r2SCAN run on ordered ZnTe0.25Se0.625S0.125 in P3m1 finished: G-modulus = 28 GPa, elastic modulus = 74 GPa
HSE06 run on La3IrO7 in Cmcm finished: theoretical energy gap = 1.38 eV
r2SCAN run on Ba16GdSc15O40 in P1 finished: B0 = 99 GPa
r2SCAN+U run on ordered Na0.5Li0.5CaMnV2P3O12 in C2/m finished: cell volume per atom = 11.8 Å^3/atom
r2SCAN run on Mg2LiCsO3 in Ama2 finished: G-modulus = 38 GPa, elastic modulus = 97 GPa
r2SCAN+rVV10 run on Cd14GeTe16 in I-42m finished: total magnetic moment per atom = 0.00 μ_B/atom
r2SCAN run on MgSiAs2 in Pna21, (010)-oriented surface finished: γ_surf = 0.62 J m⁻²
HSE06 run on ordered In0.2Al0.8N in Cmc21 finished: theoretical direct band gap = 4.12 eV [expt.: In0.2Al0.8N (alloy, P63mc): band gap = 4.24 eV (film, along c, 300 K, spectroscopic ellipsometry)]